Crystal; Symmetry; System; lab value; Theory; Remark; Result
CrOCl; Pmmn; -; bulk modulus 29 GPa (orthorhombic FeOCl-type layered ambient phase, single crystal, single-crystal x-ray diffraction in diamond anvil cell); LDA, Reuss's bound, as under hydrostatic pressure; -; bulk modulus 32 GPa
tetragonal scheelite BiVO4; -; -; BiVO4 (monoclinic scheelite): static permittivity 68 (ceramic, at microwave frequency); r2SCAN+rVV10; -; static dielectric constant 58.1
V2AlC MAX phase; P63/mmc; -; -; rev-vdW-DF2; without LO-TO splitting; highest zone-center phonon frequency 704 cm-1
spinel MnFe2O4; -; -; -; HSE; -; electronic permittivity 5.31
β-K2SO4-type Tl2SeO4; -; -; formation enthalpy -151 kcal/mol, or -0.935 eV/atom (298 K); HSE06, corrected for spin-orbit coupling; it relaxed far from the starting structure; formation energy -0.76 eV/atom
K3Ta2AsSe11; Cc; -; -; r2SCAN+D4; -; "lattice constant a 14.966 Å; lattice constant b 12.985 Å; lattice constant c 9.985 Å; cell angle β 100.49 degrees"
zinc-blende GaSb; F-43m; -; -; PBEsol, at 300 K with vibrations, on the crystal relaxed again in that; -; volume 28.7 Å³/atom
rock-salt YbTe; -; -; -; r2SCAN+D4; -; formation energy -1.84 eV/atom
B2 ScPt; -; -; formation enthalpy -209.6 kJ/mol; r2SCAN+rVV10; -; formation energy -1.29 eV/atom
FeOCl; Pmmn; -; bulk modulus 45 GPa (FeOCl type, 6 K, XRD equation of state); rVV10; -; bulk modulus 44 GPa
CsGdCdSe3; Cmcm; -; a = 4.278, b = 15.832, c = 11.155 Å (153 K, diffraction, on the paper's own axes); PBE0; -; "lattice constant a 4.324 Å; lattice constant b 16.183 Å; lattice constant c 11.275 Å"
tetragonal BiOBr; P4/nmm; -; -; r2SCAN+rVV10; the highest of several in any direction; LO phonon at Γ 527 cm⁻¹
LiBaF3; Pm-3m; -; band gap 9.8 eV; HSE; -; calculated least direct gap 8.73 eV
rock-salt EuS; -; r2SCAN+rVV10 optimized structure; formation enthalpy -443.5 kJ/mol (rock-salt, 298 K); RPA; from ferromagnetic distorted bcc Eu; formation energy -2.48 eV/atom
NaCeP2Se6; P21/c; -; -; vdW-DF3-opt2; -; calculated band gap 0.18 eV
LaNi; Cmcm; -; -; PET-OMATPES (a learned potential that was trained on r2SCAN), at its own relaxed structure and not DFT's; -; volume 22.6 Å³/atom